DFT results

formula & space group & case & method & result & measured \\
\hline
MgAu$_{6}$In & P$\bar{6}$m2, no. 187 & - & PET-OMAD-S (machine-learned potential) & E$_{f}$ -0.27 eV atom⁻¹ & - \\
TaFeNiAl & F$\bar{4}$3m, no. 216 & - & HSE & calculated energy gap 0.00 eV & - \\
Rh$_{3}$In$_{2}$S$_{2}$ shandite & - & - & GGA-PBEsol & E$_{f}$ -0.56 eV atom⁻¹ & - \\
FeCo$_{2}$Pt & P4/mmm, no. 123 & - & r2SCAN+rVV10 & E$_{f}$ -0.17 eV atom⁻¹ & - \\
Co$_{2}$AlSi$_{2}$ & P$\bar{3}$m1, no. 164 & - & r²SCAN & unit cell dimension a 3.893 Å; c lattice constant 4.583 Å; crystallographic density D$_{x}$ 5.548 g cm⁻³; mean NN distance 2.270 Å; shortest Si–X distance (X in the first shell) 2.246 Å; longest Si–neighbour distance in the first coordination sphere 2.757 Å & - \\
ScRhNiGa & F$\bar{4}$3m, no. 216 & - & LAK & N(E) within ~0.2 eV of E$_{F}$ 0.771 states/eV per atom; average Fermi velocity 3.698 10⁵ m/s & - \\
NiGaSn & F$\bar{4}$3m, no. 216 & - & r²SCAN & E$_{f}$ -0.24 eV atom⁻¹ & - \\
Ga2Al2PN3 & P3m1 & - & r²SCAN & mean atomic volume 13.0 Å^3/atom & - \\
AlB2-type manganese diboride & - & uniaxial strain ∥ [1$\bar{1}$00]: +0.75% & GGA-PBEsol & magnetization M 0.00 μB per atom & unstrained MnB2 (AlB2 type, P6/mmm): saturation moment per atom = 0.0833 μB (bulk magnetic measurements) \\
L12 Au$_{3}$Cu & - & - & r²SCAN & unit cell dimension a 4.011 Å; crystallographic density D$_{x}$ 16.84 g cm⁻³; mean NN distance 2.836 Å; shortest Au–X distance (X in the first shell) 2.836 Å; longest Au–neighbour distance in the first coordination sphere 2.836 Å & a = 3.965 Å (diffraction) \\
Pb$_{2}$CdS$_{3}$ & Immm, no. 71 & biaxially strained by +4.5% in the (001) plane & HSE & calculated minimum direct band gap 1.669 eV; strain energy 31.84 meV atom⁻¹; direction-averaged in-plane stress σ$_{ip}$ (positive for tension) 4.406 GPa & - \\
Hf$_{3}$PtS$_{3}$Se$_{5}$ & P3m1, no. 156 & biaxially strained by +2% in the (0001) plane & rVV10 & strain energy 8.474 meV atom⁻¹; direction-averaged in-plane stress σ$_{ip}$ (positive for tension) 2.782 GPa & - \\